Calculated properties

formula & space group & case & method & remark & result & lab value \\
\hline
Ir$_3$Si & Fm$\bar{3}$m & - & r2SCAN meta-GGA & - & cell volume per atom 14 Å3/atom & - \\
CoNi$_2$Cu$_3$Al$_6$ & Pm & under biaxial strain of +4.5% in the (001) plane & GGA-PBEsol & - & unit-cell parameter a 6.791 Å; unit cell dimension b 3.022 Å; c-axis lattice parameter 8.073 Å; calculated density 5.729 g/cm3; ⟨d$_{NN}$⟩ 2.511 Å; shortest Ni nearest-neighbour distance 2.481 Å & - \\
MnCo4Ni & P2/m & - & SevenNet-0 (machine-learned potential) & - & enthalpy of formation 0.0 eV/atom & - \\
PuAl$_3$ & R$\bar{3}$m & - & GGA-PBEsol & not the ground state & magnetization M 1.3 μB per atom & - \\
NaBrF$_2$ & R$\bar{3}$m & - & GLLB-SC & - & calculated smallest direct gap 3.669 eV & - \\
SrLaLiSTe$_2$ & Cmcm & - & BLYP & - & calculated E$_{gap}$ 1.1 eV & - \\
Al$_3$GaS$_4$Te$_2$ & Cm & - & PET-OMAD-S (machine-learned potential) & - & frequency of the lowest Γ-point optical mode (negative values denote imaginary frequencies) 40.60 cm⁻¹ & - \\
PNO$_2$F$_6$ & C2/m & under biaxial strain of -1% in the (001) plane & MACE-MPA-0+D3(BJ) (machine-learned potential) & - & cell volume per atom 13 Å3/atom & - \\
chalcopyrite copper indium ditelluride & - & uniaxial [001] strain of -0.75% & PET-OMat-S (machine-learned potential) & - & cell volume per atom 31 Å3/atom & unstrained CuInTe2 (I-42d): volume = 29.33 Å³/atom (diffraction) \\
Sn$_2$SSe$_3$ & C2/m & 46% unlike-species pairs, C2/m ordering & optB88-vdW & doubtful: it includes the strain energy of another functional's geometry & enthalpy of formation -0.2 eV/atom & - \\
Mn$_2$ZnGa & I4/mmm & - & PET-OMat-S (machine-learned potential) & - & cell volume per atom 13 Å3/atom & - \\
Ru$_2$VO$_6$ & P4$_2$/mnm & constrained to the Ta$_2$VO$_6$ lattice & GGA-PBEsol & - & calculated E$_{gap}$ 0.0 eV & - \\
Mg$_3$Y$_4$Co$_2$ & P2/m & uniaxial [100] strain of -0.75% & r2SCAN meta-GGA & - & longest Y–neighbour distance in the first coordination sphere 2.910 Å; average lateral strain 0.293 % & - \\
GdCr2Ge2 & I4/mmm & - & r2SCAN meta-GGA & - & cell volume per atom 18 Å3/atom & - \\
Cs$_2$TlAlCl$_6$ & Fm$\bar{3}$m & under biaxial strain of -1.5% in the (111) plane & r2SCAN meta-GGA & doubtful & electron effective mass m* 0.43 mₑ & - \\
CeIrAl4Ga2 & P4/mmm & - & HSE06 hybrid DFT & doubtful: a missing or small moment may come from starting with too little spin, or none & mean density of states in a window of roughly ±0.2 eV centred on E$_F$ 0.332 states/eV per atom & - \\
LiBaBiICl$_5$ & P1 & - & GGA-PBEsol & - & enthalpy of formation -1.7 eV/atom & - \\
Ba$_2$Cu$_2$AsSbF$_2$ & P4mm & - & GGA-PBEsol & - & cell volume per atom 21 Å3/atom & - \\
AgAlSe2 & P-4m2 & - & GGA-PBEsol & doubtful: it relaxed to a cell whose proportions differ from the given one's by over 8% & calculated E$_{gap}$ 0.7 eV & AgAlSe2 (chalcopyrite, I-42d): band gap = 2.55 eV \\
Ga$_3$Al$_5$PAs$_7$ & R3m & constrained to the In$_3$Al$_5$PAs$_7$ lattice & GGA-PBEsol & - & electron effective mass m* 0.05 mₑ & - \\
Zr$_3$Rh$_2$PdAlIn$_2$ & Amm2 & under biaxial strain of +2% in the (001) plane & GGA-PBEsol & - & cell volume per atom 18 Å3/atom & - \\
YRh2GaPb & P4/nmm & - & MACE-MPA-0 (machine-learned potential) & - & C$_{44}$ 23.05 GPa; Poisson's ratio (Hill) 0.414; longitudinal sound velocity v$_l$ (polycrystalline) 3.668 km/s; polycrystalline transverse sound velocity 1.407 km/s; Debye temperature (elastic) 173.7 K & - \\
Nb4ZnSnC2 & P-6m2 & - & GGA-PBEsol & - & mean density of states in a window of roughly ±0.2 eV centred on E$_F$ 0.497 states/eV per atom & - \\
TiZrN$_2$ & C2/m & uniaxial strain ∥ [010]: +1.6%, transverse dimensions constant & r2SCAN meta-GGA & - & ⟨d$_{NN}$⟩ 2.182 Å; shortest Zr nearest-neighbour distance 2.220 Å; longest Zr–neighbour distance in the first coordination sphere 2.306 Å & - \\
NiSeO & P2$_1$3 & - & GGA-PBEsol & - & optical reflectance for 589 nm light 44.62 %; n at 589 nm 3.041; imaginary part of the refractive index at 589 nm 2.374; n at 193 nm 1.747; imaginary part of the refractive index at 193 nm 0.992 & - \\
α-CF4 & C2/c & at 4 GPa & HSE06+D3 & - & calculated E$_{gap}$ 12.6 eV & - \\
Fe$_3$Si$_2$ & R$\bar{3}$m & under biaxial strain of -2.25% in the (0001) plane & GGA-PBEsol & - & cell volume per atom 12 Å3/atom & - \\
HgO (mercury monoxide) & P6$_3$mc & - & HSE06+D3(BJ) & doubtful: it includes the strain energy of another functional's geometry & ΔE relative to Pnma 138.1 meV atom⁻¹ & - \\
HgIn$_4$Sb$_4$S & R3m & - & HSE06 hybrid DFT & doubtful: it includes the strain energy of another functional's geometry & enthalpy of formation -0.2 eV/atom & - \\
Fe3Al & Fm-3m & -2.4% uniaxial strain along [111] & HISS & doubtful: the cells may be in different spin or electronic states, so their differences needn't come from the stated change & mean density of states in a window of roughly ±0.2 eV centred on E$_F$ 0.290 states/eV per atom; spin polarization near E$_F$ -22.31 %; maximum local spin moment 3.059 Bohr magnetons; strain energy -69.83 meV atom⁻¹; uniaxial tensile stress (negative in compression) -2.089 GPa & unstrained Fe3Al (ordered bcc, Fm-3m): ordered moment = 2.14 μB (for Fe, Fe site with eight Fe neighbours) \\
Zr$_2$NbS$_3$Te$_3$ & P3m1 & - & LAK & - & mean density of states in a window of roughly ±0.2 eV centred on E$_F$ 0.536 states/eV per atom & - \\
ZnCu$_7$ & Fm$\bar{3}$m & - & MACE-MPA-0 (machine-learned potential) & - & enthalpy of formation 0.0 eV/atom & - \\